First-principles data

When Mo4Nb5Zn (P4/mmm) is calculated with DFT (r2SCAN), the (ρλ)_max (worst transport axis) is 25.6 ×10⁻¹⁶ Ω m². When NpS8Sm3Tl3 (R-3m) is calculated with hybrid DFT (HSE06) (remark: 4f levels left out), the theoretical direct band gap is 1.91 eV. When Li4MnPu3Se8 (R-3m) is calculated with DFT (r2SCAN), the electric field gradient (EFG) V_zz at manganese nuclei is 0.18 ×10²¹ V/m², the EFG asymmetry parameter η at the Mn site is 0.00, the abs(C_Q) for Mn is 1.46 MHz and the highest nuclear quadrupole resonance frequency of manganese is 0.439 MHz. When K6WP4 (P63mc) is calculated with r²SCAN+rVV10 shifted to the HSE06 gap, the theoretical optical absorption onset relative to E_g is 0.17 eV, the optical absorption edge at 10 μm⁻¹ (direct transitions only) is 2.27 eV, the direct absorption coefficient at 589 nm is 7.2 per μm and the ideal solar cell efficiency η (thickness L = 0.5 μm, direct absorption) is 24.4 %. When AcNaO3Pd (Immm) is calculated with r²SCAN shifted to the HSE06 gap, the RI (long-wavelength limit) is 2.28, the ε_inf is 5.18, the refractive index at a wavelength of 589 nm is 2.43, the long-wavelength refractive-index anisotropy is 0.289, the optical birefringence at 589 nm is 0.424 and the optical absorption edge at 1 μm⁻¹ (direct transitions only) is 2.73 eV. When MnRu5Sc4 (P4/mmm) is calculated with DFT (r2SCAN), the number of 3d electrons per scandium atom in filled states is 1.8, the centre of gravity of the occupied Sc 3d states with respect to the Fermi energy is -1.90 eV, the number of 3d electrons per manganese atom in filled states is 5.5, the centre of gravity of the occupied Mn 3d states with respect to the Fermi energy is -2.87 eV, the number of 4d electrons per ruthenium atom in filled states is 7.5 and the centre of gravity of the occupied Ru 4d states with respect to the Fermi energy is -1.90 eV. When Na2PtCl2F4 (C2/m) is calculated with DFT (r2SCAN), the average partial charge on sodium by Bader partitioning is 0.92 e, the average partial charge on platinum by Bader partitioning is 1.69 e, the average partial charge on chlorine by Bader partitioning is -0.47 e and the average partial charge on fluorine by Bader partitioning is -0.65 e. When F2O6P2Te (P-3) is calculated with r²SCAN shifted to the HSE06 gap+SOC, the ordinary-ray index of refraction at a wavelength of 589 nm is 1.83 and the refractive index along the c axis at 589 nm is 1.77. We ran r²SCAN+rVV10 on Bi3OSr6 (Cmc2_1) and found that its density of states at the Fermi energy is 0.40 per eV per atom. When (H3O)AsF6 (P-1) is calculated with hybrid DFT (HSE06), the theoretical direct band gap is 8.00 eV and the theoretical SOC-corrected band gap is 7.95 eV. We ran r²SCAN+rVV10 on HfTeSe4 (P2/m) and found that its in-plane electron effective mass is 0.18 m0, its density of states effective mass for electrons is 0.26 m0, its CB effective density of states at 300 K is 3.3e+18 cm⁻³, its energy separation between the two lowest conduction bands is 0.34 eV, its effective mass of holes is 0.31 m0 and its in-plane effective mass of holes is 0.24 m0. When F6MgSi (R-3) is calculated with DFT (r2SCAN), the incompressibility is 32 GPa. We ran DFT (r2SCAN) on AgBa2CoN (P4/mmm) and found that its heat of formation is -0.40 eV per atom. We ran r²SCAN+rVV10 on C9H12CuN2O7 (P-1) and found that its d_NN(H–O) is 0.98 Å, its d_NN(N–H) is 1.02 Å, its d_NN(H–C) is 1.08 Å, its d_NN(C–O) is 1.25 Å, its d_NN(N–C) is 1.31 Å and its d_NN(Cu–O) is 1.92 Å. We ran DFT (r2SCAN) on InY (Pnma) and found that its interband ε_2 at 3 eV is 12 and its interband ε_2 at 5 eV is 6.1. When ordered Mg0.5Hg0.5SiAs2 (I-4) is calculated with DFT (r2SCAN), the m_e* is 0.12 m0. We ran r²SCAN+rVV10 on C9H15GdO12 (Cc) and found that its c-axis hole effective mass is 1.1 m0. We ran hybrid DFT (HSE06) on F6In2Ti (P-3m1) and found that its theoretical band-gap energy is 3.55 eV. We ran DFT (r2SCAN) on CuRhSrZn (R3m) and found that its Fermi-level DOS projected onto Sr 4d orbitals (per eV per Sr atom) is 0.33, its Fermi-level DOS projected onto Rh 4d orbitals (per eV per Rh atom) is 0.49, its Fermi-level DOS projected onto Cu 3d orbitals (per eV per Cu atom) is 0.073 and its Fermi-level DOS projected onto Zn 3d orbitals (per eV per Zn atom) is 0.013. When Ir5NbTi6 (Cmmm) is calculated with DFT (r2SCAN), the average Bader volume of Ti is 9.2 Å3, the average Bader volume of Nb is 16.9 Å3 and the average Bader volume of Ir is 21.8 Å3. We ran r²SCAN+U on Cs2Cu3F10Ni (P-1) and found that its mean atomic volume is 15.3 Å³ per atom. When NaO13Ti8 (P1) is calculated with r²SCAN+U, the heat of formation is -3.07 eV per atom. When AgBa2Ge4Pd3 (P-4m2) is calculated with DFT (r2SCAN), the density of states at the Fermi energy is 0.52 per eV per atom. When α-OSn is calculated with r²SCAN+rVV10, the B/G is 1.55, the longitudinal speed of sound is 3.63 km s⁻¹, the transverse wave speed c_T is 2.14 km s⁻¹, the average speed of sound is 2.37 km s⁻¹, the Θ_D is 274 K and the minimum lattice thermal conductivity is 0.66 W/(m K). When it is measured, the Debye temperature is 335 K (polycrystal, from elastic constants, ultrasonic pulse-echo speeds of sound).